Simulation summary

Task: estimate the rVV10 result for a sheet of InSbSe3 (space group Cmc21) (1 layer).
Answer: calculated smallest direct gap 0.983 eV
When bulk InSbSe3 (Pnma) is measured, the band gap is 0.92 eV (optical measurement).

Task: estimate the PBEsol result for Sc4Pd2AgIn (space group R-3m, rhombohedral).
Answer: lowest Γ-point phonon frequency excluding acoustic modes (imaginary reported as negative) 31.79 1/cm

Q: What does HSE12 give for the (100) surface plane of ScSeS (space group P-1, triclinic) (11.2 Å slab)?
A: The E_vac − E_VBM is 5.21 eV.

Q: What does PBEsol+SOC give for the (111) surface plane of Mn3Ir (space group Pm-3m, cubic) (6.2 Å slab) (remark: doubtful)?
A: The surface formation energy is 2.66 J/m2.